First-principles data

Li4HgCdSn2S8 (space group P-42m, tetragonal)
functional: r2SCAN+rVV10
enthalpy of formation: -0.93 eV per atom

delafossite silver aluminum oxide (space group R-3m, rhombohedral)
functional: r2SCAN+rVV10
enthalpy of formation: -2.22 eV per atom

Cu2CdHfS4 (space group P-42m, tetragonal)
functional: r2SCAN
enthalpy of formation: -0.82 eV per atom

germanium(IV) nitride (space group P6_3/m, hexagonal)
functional: r2SCAN
enthalpy of formation: -0.11 eV per atom
measured: Ge3N4 (phase not stated): formation enthalpy = -15.1 kcal/mol (298 K)

RbKSn2O3 (space group R-3m)
functional: r2SCAN
enthalpy of formation: -1.57 eV per atom

AlSiCN (space group Pmc2_1, orthorhombic)
functional: r2SCAN
enthalpy of formation: -0.94 eV per atom

Bi3Ga5O12 (space group R3c, rhombohedral)
functional: r2SCAN+rVV10
enthalpy of formation: -1.74 eV per atom

Ag2Al6AsP3S4 (space group Pmc21)
functional: r2SCAN
enthalpy of formation: -0.80 eV per atom

KCuTe (space group P6_3/mmc, hexagonal)
functional: HSE06
enthalpy of formation: -0.76 eV per atom

alpha-gallium(III) oxide
functional: HSE06
enthalpy of formation: -1.93 eV per atom
measured: Ga2O3 (C2/m): formation enthalpy = -1089 kJ/mol (298 K, Kubaschewski thermochemical tables)

strontium thioaluminate (space group C2/c, monoclinic)
functional: r2SCAN
enthalpy of formation: -1.66 eV per atom

Ta2WC2 (space group Pnma, orthorhombic)
functional: r2SCAN
enthalpy of formation: -0.49 eV per atom

Al7C3N3 (space group P6_3mc, hexagonal)
functional: r2SCAN
enthalpy of formation: -0.80 eV per atom

MgNi8Zn11Ge4 (space group Cm, monoclinic)
functional: r2SCAN+rVV10
enthalpy of formation: -0.18 eV per atom

Nb11VB12 (space group Pm, monoclinic)
functional: r2SCAN
enthalpy of formation: -0.84 eV per atom

Li5MnN2 (space group Pmmm)
functional: r2SCAN
enthalpy of formation: -0.44 eV per atom

calcium peroxide (space group C2, monoclinic), spin-unpolarized
functional: r2SCAN
enthalpy of formation: -2.11 eV per atom
measured: CaO2 (I4/mmm): formation enthalpy = -157.5 kcal/mol

Y6O6(CN2)2Se (space group P-3m1, trigonal)
functional: r2SCAN
enthalpy of formation: -2.66 eV per atom

Ag2ZrO3 (space group C2/m)
functional: HSE06
enthalpy of formation: -1.79 eV per atom

LiGdHg16Be2Se20 (space group P1, triclinic)
functional: r2SCAN+rVV10
enthalpy of formation: -0.42 eV per atom

CsRu2Ir2Ga2As2 (space group P-4m2, tetragonal)
functional: r2SCAN
enthalpy of formation: -0.34 eV per atom

MgPd2Sb (space group I4/mmm, tetragonal)
functional: r2SCAN
enthalpy of formation: -0.57 eV per atom

Ni7Ti9O24 (space group R3, rhombohedral)
functional: r2SCAN
enthalpy of formation: -2.56 eV per atom

BaSrC3 (space group P-1)
functional: r2SCAN+rVV10
enthalpy of formation: -0.16 eV per atom

BiMn3(IO3)(SeO3)7 (space group P1, triclinic)
functional: r2SCAN
enthalpy of formation: -1.05 eV per atom

PdPtSe2 (space group P4_2/mmc, tetragonal)
functional: r2SCAN
enthalpy of formation: -0.37 eV per atom

Nb6In3C4 (space group P6_3/mmc, hexagonal)
functional: r2SCAN
enthalpy of formation: -0.53 eV per atom

IrPtB (space group Pnma)
functional: r2SCAN+rVV10
enthalpy of formation: -0.15 eV per atom

AsP3S6 (space group P2_1/m, monoclinic)
functional: HSE06+D3
enthalpy of formation: -0.17 eV per atom

Ti2S3 (space group C2/m)
functional: r2SCAN
enthalpy of formation: -1.62 eV per atom

WNiPt (space group Pnma, orthorhombic)
functional: r2SCAN
enthalpy of formation: -0.21 eV per atom

Ti7TeO16 (space group P1, triclinic)
functional: r2SCAN
enthalpy of formation: -2.99 eV per atom